Task: estimate the PBEsol+D3 result for CO2 (P42/mnm) (at 0.5 GPa).
Answer: volume 13.2 Å³/atom
In the lab, CO2 (Pa-3) at ambient pressure shows a volume of 14.82 Å³/atom (150 K, diffraction).

Task: estimate the r²SCAN+D3(BJ) result for C23H25NO4 (P-1, No. 2) (at 1 GPa).
Answer: volume 8.5 Å³/atom
In experiments on C23H25NO4 (P-1) at ambient pressure, the volume is 9.66 Å³/atom (173 K, diffraction).

Task: estimate the SevenNet-0 (machine-learned potential) result for CoNi7B4 (Amm2).
Answer: volume 8.8 Å³/atom

Task: estimate the SG4 result for pyrite-type palladium diselenide (at 4 GPa).
Answer: volume 18.5 Å³/atom
As measured, PdSe2 (Pbca) at ambient pressure has a volume of 21.20 Å³/atom (diffraction).

Q: What does r2SCAN meta-GGA give for HfIrMnSn (F-43m, No. 216)?
A: The volume is 16.0 Å³/atom.

Q: What does DFT (PBEsol) give for Al3VZr2 (R-3m, No. 166) (in the ferromagnetic phase)?
A: The volume is 17.3 Å³/atom.

Task: estimate the rSCAN result for AlN (aluminum nitride) (Fm-3m, No. 225) (uniaxially strained by -2% along [110]).
Answer: volume 8.1 Å³/atom
In experiments on unstrained AlN (P63mc), the volume is 10.43 Å³/atom (diffraction).

Q: What does DFT (PBEsol) give for FePtRuV (Pmmm, No. 47) (remark: doubtful)?
A: The volume is 12.9 Å³/atom.